Simulation summary

| Compound | Symmetry | Case | Method | Remark | Result | measured |
|---|---|---|---|---|---|---|
| trigonal MgHf2Ni4Al | P-3m1 | (10-10) plane strained biaxially by +1%, remaining dimensions unchanged | r²SCAN | - | avg. NN distance rNN 2.525 angstrom; shortest Ni–X distance (X in the first shell) 2.472 angstrom; longest Ni–X distance (X = first-shell neighbor) 2.821 angstrom | - |
| triclinic Cu3AgPb2Te6 | P1 | - | r²SCAN | - | computed band gap 0.0 eV | - |
| CaAu2Sn7 | I4/mmm | +0.75% uniaxial strain along [001] | SevenNet-l3i5 (machine-learned potential) | - | mean atomic volume 27 Å³/atom | - |
| trigonal Cd2MgSe2Te | P3m1 | - | GGA-PBEsol | - | computed band gap 0.6 eV | - |
| rhombohedral Cs2Rb2KCuSb2 | R-3m | (10-10)-plane biaxial strain: -1% | r²SCAN | doubtful | hole conductivity effective mass (directional harmonic mean) 1.662 m₀ | - |
| Sc3CoRh2Pt6 | C2/m | -2.4% biaxial strain in the (001) plane | r²SCAN | - | density of states within about 0.4 eV of the Fermi energy 0.626 states/eV per atom; near-EF spin polarization -10.64 %; maximum local spin moment 2.075 μB; average in-plane stress (tensile positive) -11.47 GPa | - |
| monoclinic Na5BiO5 | C2/m | - | HSE06 | - | computed band gap 2.4 eV | - |
| monoclinic Cu4CdAl | C2/m | - | GGA-PBEsol | - | mass per unit volume 8.284 g cm⁻³; avg. NN distance rNN 2.520 angstrom; lattice parameter along the a axis 9.023 angstrom; unit-cell parameter b 2.877 angstrom; unit-cell parameter c 6.511 angstrom; angle β between the conventional lattice vectors a and c 111.0 ° | - |
| rhombohedral Ba2NiAl | R3m | - | GGA-PBEsol | - | formation enthalpy -0.1 eV per atom | - |
| InGa3AlSb5 | Cm | -1.5% uniaxial strain along [1-100] | LDA | - | E(ε) − E(0) 1.623 meV atom⁻¹; uniaxial stress (tension positive) -1.183 GPa | - |
| orthorhombic BeSiSb2 | Fdd2 | - | HSE06 | - | computed band gap 1.0 eV | - |
| MnCo3Pt2Ni2 | P-4m2 | - | MS-B86bl | - | density of states within about 0.2 eV of the Fermi energy 0.550 states/eV per atom; near-EF spin polarization -33.84 %; maximum local spin moment 3.573 μB | - |
| Ga4Al2PSb5 | P3m1 | +0.75% uniaxial strain along [1-100] | LDA | - | computed band gap 0.0 eV | - |
| monoclinic Cr5Te8 | - | - | LDA | - | magnetization M 1.1 Bohr magnetons per atom | CrTe1.6 (alloy, C2/m): saturation moment per atom 0.9231 μB (saturation magnetization) |
| triclinic C22H24S2 | P-1 | at a pressure of 1.5 GPa | GAM | doubtful | electron effective mass 4.92 m₀ | - |
| tetragonal YHf4Ni5 | P4/mmm | - | PET-OMat-S (machine-learned potential) | - | formation enthalpy -0.4 eV per atom | - |
| Ga4Al3P2As5 | Imm2 | - | LDA | - | hole conductivity effective mass (directional harmonic mean) 0.179 m₀ | - |
| rhombohedral MnFeCoNi | R3m | - | GGA-PBEsol | - | magnetization M 0.8 Bohr magnetons per atom | MnFeCoNi (fcc, Fm-3m): saturation moment per atom 0.19 μB (as-cast, not at 0 K) |
| cubic ScWF6 | Fm-3m | - | PET-MAD-S 1.6 (machine-learned potential) | - | lowest ω_opt(Γ) (< 0 if imaginary) 91.06 cm⁻¹ | - |
| Ca2NbO4 | I4/mmm | - | r²SCAN | - | formation enthalpy -3.0 eV per atom | - |
| hexagonal ScZrNi4Al2 | P-6m2 | - | GGA-PBEsol | - | lowest ω_opt(Γ) (< 0 if imaginary) 115.5 cm⁻¹ | - |
| rhombohedral Sn7SSe5Te | R3m | fixed Ge7SSe5Te cell | WC | - | density of states within about 0.4 eV of the Fermi energy 0.196 states/eV per atom | - |
| tetragonal Cd2GeSiAs4 | I-42m | - | PET-MAD-S 1.6 (machine-learned potential) | - | mean atomic volume 25 Å³/atom | - |
| orthorhombic Au4InGaAl2S8 | Amm2 | - | M06-HF | - | strong-absorption onset (α = 10 μm⁻¹) 6.729 eV; optical reflectance for 589 nm light 12.25 %; index of refraction n for 589 nm light 2.077; optical extinction coefficient at a wavelength of 589 nm 0.000; index of refraction n for 193 nm light 2.529; optical extinction coefficient at a wavelength of 193 nm 0.009 | - |
| hexagonal Zr6GeBi2 | P-62c | - | HSE06 | - | computed band gap 0.0 eV | - |
| IrRhPb4 | P4/mmm | - | BLYP | - | mean atomic volume 27 Å³/atom | - |
| rhombohedral KGdSSe | R3m | fixed KLaSSe cell | r²SCAN | - | magnetization M 1.8 Bohr magnetons per atom | - |
| tetragonal EuCuTeF | P4/nmm | - | HSE06 | - | magnetization M 1.8 Bohr magnetons per atom | - |
| cotunnite HfO2 | - | - | LDA (VWN) | - | computed Eg^dir 3.319 eV | HfO2 (phase not stated): smallest direct gap 5.9 eV |
| orthorhombic UAu2 | Cmmm | (001)-plane biaxial strain: +1% | GGA-PBEsol | doubtful: the result may have an error that comes from the set-up or the analysis | maximum local spin moment 2.166 μB | unstrained UAu2 (P6/mmm): ordered moment 1 μB (for U, 2 K, magnetometry and neutron diffraction) |
| NpPt2Ge2 | I4/mmm | - | MGGAC | not the ground state | magnetization M 0.9 Bohr magnetons per atom | - |
| Mg2LuSbO6 | R3 | - | GGA-PBEsol | - | single-crystal elastic constant C13 93.02 GPa; single-crystal elastic constant C33 240.3 GPa; single-crystal elastic constant C44 90.72 GPa; Poisson's ratio from the Hill-averaged bulk and shear moduli 0.268; polycrystalline longitudinal elastic wave velocity vl 6.472 km s⁻¹; shear sound speed (polycrystalline) 3.644 km s⁻¹ | - |